Compound & Symmetry & Case & Theory & Result & lab value \\
\hline
MoReS3Se & P3m1 & - & PBE+D3(BJ) & cell length a 3.172 Å; unit-cell parameter c 24.31 Å; ρ_calc 7.172 g/cm^3; ⟨d_NN⟩ 2.418 Å; shortest S–neighbor distance in the first coordination shell 2.365 Å; maximum distance from S to its first-shell neighbors 2.406 Å & - \\
monoclinic GaInO3 & - & at 2.5 gigapascals & PBE & cell length a 13.08 Å; lattice parameter b 3.255 Å; unit-cell parameter c 6.062 Å; ρ_calc 6.112 g/cm^3; ⟨d_NN⟩ 1.917 Å; shortest O–neighbor distance in the first coordination shell 1.842 Å & - \\
Mo3ZrTe8 & Pm & at 1 gigapascals & rVV10 & cell length a 6.621 Å; lattice parameter b 3.563 Å; unit-cell parameter c 13.58 Å; ρ_calc 7.272 g/cm^3; ⟨d_NN⟩ 2.797 Å; shortest Mo–neighbor distance in the first coordination shell 2.736 Å & - \\
LiZnPS4 & I-4 & -4.5% biaxial strain in the (001) plane & PBEsol & cell length a 5.466 Å; unit-cell parameter c 9.406 Å; ρ_calc 2.737 g/cm^3; ⟨d_NN⟩ 2.133 Å; shortest P–neighbor distance in the first coordination shell 2.050 Å; maximum distance from P to its first-shell neighbors 2.050 Å & unstrained LiZnPS4 (I-4): a = 5.738, c = 8.914 Å (diffraction) \\
SnTiSSe3 & - & ultrathin sheet, uniaxial strain ε_xx = +2%, x ∥ shortest lattice vector & r2SCAN & cell length a 3.721 Å; lattice parameter b 6.435 Å; ⟨d_NN⟩ 2.544 Å; distance between the outermost atomic planes 3.091 Å; shortest S–neighbor distance in the first coordination shell 2.393 Å; maximum distance from S to its first-shell neighbors 2.612 Å & - \\
MoW3O12 & Cm & - & r2SCAN & cell length a 10.73 Å; lattice parameter b 10.74 Å; unit-cell parameter c 3.902 Å; ρ_calc 6.203 g/cm^3; ⟨d_NN⟩ 1.786 Å; β (conventional cell) 90.03 deg & - \\
Al2Hf5C3 & R-3m & - & PBE & cell length a 3.284 Å; unit-cell parameter c 51.10 Å; ρ_calc 10.26 g/cm^3; ⟨d_NN⟩ 2.411 Å; shortest Hf–neighbor distance in the first coordination shell 2.230 Å; maximum distance from Hf to its first-shell neighbors 2.349 Å & - \\
TaHfN2 & P-6m2 & - & PBE & cell length a 3.043 Å; unit-cell parameter c 5.571 Å; ρ_calc 14.40 g/cm^3; ⟨d_NN⟩ 2.228 Å & - \\
Zn3MgS4 & Pmm2 & +2% equibiaxial strain in (001) & PBE & cell length a 3.970 Å; lattice parameter b 7.949 Å; unit-cell parameter c 5.370 Å; ρ_calc 3.417 g/cm^3; ⟨d_NN⟩ 2.382 Å; shortest Zn–neighbor distance in the first coordination shell 2.362 Å & - \\
AlGa3As2Sb2 & Pmm2 & - & PBE & cell length a 4.236 Å; lattice parameter b 4.242 Å; unit-cell parameter c 11.96 Å; ρ_calc 4.864 g/cm^3; ⟨d_NN⟩ 2.563 Å & - \\
Cu2HfSrSb4 & P4mm & at 4 gigapascals & PBE & cell length a 4.244 Å; unit-cell parameter c 9.851 Å; ρ_calc 8.238 g/cm^3; ⟨d_NN⟩ 2.848 Å; shortest Cu–neighbor distance in the first coordination shell 2.612 Å; maximum distance from Cu to its first-shell neighbors 2.649 Å & - \\
Zn2CdS3 & P3m1 & +0.8% equibiaxial strain in (0001) & PBEsol & cell length a 3.915 Å; unit-cell parameter c 19.18 Å; ρ_calc 4.427 g/cm^3; ⟨d_NN⟩ 2.354 Å; shortest S–neighbor distance in the first coordination shell 2.311 Å; maximum distance from S to its first-shell neighbors 2.513 Å & - \\
AlB2-type hafnium diboride & P6/mmm & - & PBEsol & cell length a 3.130 Å; unit-cell parameter c 3.459 Å; ρ_calc 11.32 g/cm^3; ⟨d_NN⟩ 2.039 Å & a = 3.142, c = 3.476 Å, density 11.01 g/cm³ \\
SrPdCoBi2 & P21/m & - & PBE & cell length a 4.832 Å; lattice parameter b 4.474 Å; unit-cell parameter c 11.54 Å; β (conventional cell) 93.80 deg & - \\
beta-gallium selenide & P6_3/mmc & - & PBE+D3(BJ) & cell length a 3.768 Å; unit-cell parameter c 15.96 Å; ρ_calc 5.034 g/cm^3; ⟨d_NN⟩ 2.459 Å & a = 3.755 Å (β (GaS type), β assignment uncertain), density 5.03 g/cm³ (hexagonal) \\
Ba2NbTiO6 & P4/mmm & - & PBEsol & cell length a 4.038 Å; unit-cell parameter c 8.066 Å; ρ_calc 6.458 g/cm^3; ⟨d_NN⟩ 2.174 Å; shortest Ti–neighbor distance in the first coordination shell 2.017 Å; maximum distance from Ti to its first-shell neighbors 2.019 Å & - \\
IrSi & F-43m & at 12 GPa & PBEsol & cell length a 5.179 Å; ρ_calc 10.53 g/cm^3; ⟨d_NN⟩ 2.243 Å; average distance from the Ir site to its 4 nearest neighbors 2.243 Å & IrSi (Pnma) at ambient pressure: density 13.1 g/cm³ \\
hcp yttrium & - & - & r2SCAN & cell length a 3.685 Å; unit-cell parameter c 5.703 Å; ρ_calc 4.403 g/cm^3; ⟨d_NN⟩ 3.558 Å; shortest Y–neighbor distance in the first coordination shell 3.558 Å; maximum distance from Y to its first-shell neighbors 3.685 Å & a = 3.65, c = 5.741 Å (hcp, 298 K), density 4.469 g/cm³ (hcp, 300 K) \\
Cd2K4CS2 & P4/mmm & - & PBE & cell length a 5.005 Å; unit-cell parameter c 10.09 Å; ρ_calc 3.005 g/cm^3; ⟨d_NN⟩ 2.894 Å; shortest S–neighbor distance in the first coordination shell 3.083 Å; maximum distance from S to its first-shell neighbors 3.103 Å & - \\
In3NPAs & P3m1 & -0.75% axial strain in the [0001] direction & PBE & cell length a 4.050 Å; unit-cell parameter c 9.986 Å; ρ_calc 5.436 g/cm^3; ⟨d_NN⟩ 2.395 Å; shortest N–neighbor distance in the first coordination shell 2.170 Å; maximum distance from N to its first-shell neighbors 2.399 Å & - \\
W3NbS8 & Imm2 & -2% equibiaxial strain in (010) & r2SCAN+D3(BJ) & cell length a 3.146 Å; lattice parameter b 24.62 Å; unit-cell parameter c 5.456 Å; ρ_calc 7.080 g/cm^3; ⟨d_NN⟩ 2.399 Å; shortest S–neighbor distance in the first coordination shell 2.391 Å & - \\
LiInO2 & I41/amd & +1.2% biaxial strain in the (001) plane & PBEsol & cell length a 4.391 Å; unit-cell parameter c 9.106 Å; ρ_calc 5.816 g/cm^3; ⟨d_NN⟩ 2.171 Å; shortest O–neighbor distance in the first coordination shell 2.162 Å; maximum distance from O to its first-shell neighbors 2.199 Å & unstrained LiInO2 (I41/amd): a = 4.312, c = 9.342 Å (single crystal, diffraction) \\
SnWS4 & P-6m2 & -1.2% equibiaxial strain in (0001) & PBE+D3(BJ) & cell length a 3.321 Å; unit-cell parameter c 12.02 Å; ρ_calc 6.230 g/cm^3; ⟨d_NN⟩ 2.488 Å; shortest S–neighbor distance in the first coordination shell 2.446 Å; maximum distance from S to its first-shell neighbors 2.531 Å & - \\
NbTaP2 & Pmm2 & - & PBEsol & cell length a 3.315 Å; lattice parameter b 3.316 Å; unit-cell parameter c 11.28 Å; ρ_calc 8.996 g/cm^3; ⟨d_NN⟩ 2.514 Å; shortest Nb–neighbor distance in the first coordination shell 2.514 Å & - \\